Simulation summary

Q: What does r²SCAN give for Cs₂AuScI₆ (P4/mmm) (lattice fixed to that of Cs₂AuAlI₆)?
A: The theoretical band gap E_g is 0.00 eV.

Task: estimate the GGA-PBEsol result for HfSiC₂ (P3m1).
Answer: theoretical band gap E_g 0.63 eV

Task: estimate the B3PW91 result for Tl3SbS3 (R3m).
Answer: theoretical band gap E_g 2.56 eV
When it is measured, the band gap is 1.48 eV (direct).

Q: What does PW91 give for Ge₂SSe (P2₁/m) (biaxial ε_∥ = +2.4%, (001) plane)?
A: The theoretical band gap E_g is 1.06 eV.
In experiments on unstrained Ge2SSe (alloy, Pnma), the band gap is 1.38 eV (polarised absorption and photoreflectance).

Q: What does GGA-PBEsol give for CdCr₂S₄ thiospinel (biaxial ε_∥ = +1%, (001) plane)?
A: The theoretical band gap E_g is 0.43 eV.
In the lab, unstrained CdCr2S4 (spinel, Fd-3m) shows an optical gap of 1.6 eV (300 K, approximate).

Q: What does PBE0 give for Ga3PAs2 (P3m1) (on the lattice of In3PAs2) (remark: doubtful: the run may have ended in a false, metastable or unconverged electronic or spin state)?
A: The theoretical band gap E_g is 0.00 eV.

Q: What does BLYP give for Na₂O (Pn3̄m) (2 GPa)?
A: The theoretical band gap E_g is 0.86 eV.

Task: estimate the HSE06@PBE result for InGa₃Se₄ (P3m1).
Answer: theoretical band gap E_g 1.31 eV

Q: What does GW (G0W0@LDA) give for antifluorite Li₂O (4 GPa)?
A: The theoretical band gap E_g is 7.92 eV.
Experiment gives Li2O (Fm-3m) at ambient pressure a band gap of 8.0 eV (single crystal).

Q: What does GGA-PBEsol give for KRbAu₂O₄ (Amm2) (biaxial ε_∥ = -1%, (001) plane)?
A: The theoretical band gap E_g is 1.42 eV.

Q: What does revPBE give for a nanosheet of CdPb₅O₆ (uniaxial ΔL/L_0 = +0.5% along the in-plane direction orthogonal to a shortest lattice vector)?
A: The theoretical band gap E_g is 2.37 eV.

Q: What does r²SCAN+rVV10 give for AuSe (Fm3̄m)?
A: The theoretical band gap E_g is 0.00 eV.
Experimentally, AuSe (β, C2/m) has a band gap of 0.7 eV (bulk).

Task: estimate the GGA-PBE result for ZnP2O6 (Cc) (+1% biaxial strain in the (001) plane).
Answer: theoretical band gap E_g 4.89 eV

Task: estimate the r²SCAN result for Ge₃TiO₈ (C2/m) (lattice fixed to that of Ge₃SiO₈).
Answer: theoretical band gap E_g 2.51 eV

Q: What does GFN1-xTB (tight binding) give for WMoS₄ (Pm) (+1% biaxial strain in (001), no Poisson relaxation)?
A: The theoretical band gap E_g is 1.26 eV.
When unstrained WMoS4 (alloy, P63/mmc) is measured, the band gap is 1.4 eV (photoluminescence at ambient conditions).

Task: estimate the GGA-PBEsol result for PtPd₂NiSi₄ (Pm) (uniaxial [010] strain of +0.75%).
Answer: theoretical band gap E_g 0.00 eV